tetragonal Sc<sub>4</sub>SiGeS<sub>2</sub> (I-4m2), on the lattice of Y4SiGeS2; HSE; calculated band gap: 0.00 eV
orthorhombic SnV (Cmmm); GGA-PBEsol; calculated band gap: 0.00 eV
monoclinic SnZn<sub>2</sub>Te<sub>2</sub>Se<sub>2</sub> (P2), at 6 GPa; HISS (remark: doubtful: the k-points may have missed a band edge, or a crossing of bands); calculated band gap: 0.82 eV
Pd3PtPb4 (Pm); HSE; calculated band gap: 0.00 eV
alpha-NaFeO2-type HfSrN<sub>2</sub>, -2% biaxial strain in the (0001) plane; HSE; calculated band gap: 0.80 eV
hexagonal Nb<sub>2</sub>Ti (P6<sub>3</sub>/mmc); HSE; calculated band gap: 0.00 eV
tetragonal SnCs<sub>2</sub>Cl<sub>4</sub>Br<sub>2</sub> (I4/mmm); PBEsol+D3(BJ)-ATM; calculated band gap: 1.76 eV
monoclinic Pb<sub>5</sub>Se<sub>3</sub>Te<sub>2</sub> (C2/m); HSE; calculated band gap: 0.94 eV
rhombohedral Ba<sub>4</sub>SSe<sub>3</sub> (R-3m); HSE; calculated band gap: 2.85 eV
Fe2CoGe (P4/mmm); HISS; calculated band gap: 0.00 eV
rhombohedral CaBiSbTiO<sub>6</sub> (R3); DD-r²SCANH+SOC; calculated band gap: 4.12 eV
orthorhombic silica (SiO<sub>2</sub>) (Pnma); HSE; calculated band gap: 7.48 eV; vs expt.: SiO2 (amorphous, fused silica): band gap 9.0 eV (298 K)
tetragonal Ca<sub>3</sub>BaO<sub>4</sub> (P4/mmm); HSE; calculated band gap: 3.35 eV
rhombohedral titanium ditelluride (TiTe<sub>2</sub>) (R-3m); HSE06+D3(BJ); calculated band gap: 0.00 eV; vs expt.: TiTe2 (P-3m1): band gap 0 eV (metallic, no gap)
monoclinic SnPb<sub>2</sub>MgS<sub>4</sub> (P2/m), +1.2% uniaxial strain along [100]; SCAN; calculated band gap: 0.00 eV
rhombohedral AlPd<sub>3</sub> (R-3m); TM; calculated band gap: 0.00 eV
La2CuSi3 (P-6m2), on the lattice of La2AgSi3; HSE; calculated band gap: 0.00 eV
Cu2CaSiS3Se (Cm); GGA-PBEsol; calculated band gap: 1.42 eV
trigonal SnCdPbS<sub>3</sub> (P3m1), +1.5% biaxial strain in the (0001) plane, other dimensions held; MS2; calculated band gap: 0.61 eV
trigonal SnInAuCu<sub>3</sub> (P3m1); HSE; calculated band gap: 0.00 eV
cubic GaPd (Pm-3m); HISS; calculated band gap: 0.00 eV
rhombohedral SnSi<sub>7</sub> (R3), +4.5% biaxial strain in the (0001) plane; HSE; calculated band gap: 0.00 eV
trigonal dititanium carbide (Ti<sub>2</sub>C) (P-31m); GGA-PBEsol; calculated band gap: 0.00 eV
monoclinic lithium hydrogen selenide (LiHSe) (Cc); HSEsol; calculated band gap: 3.71 eV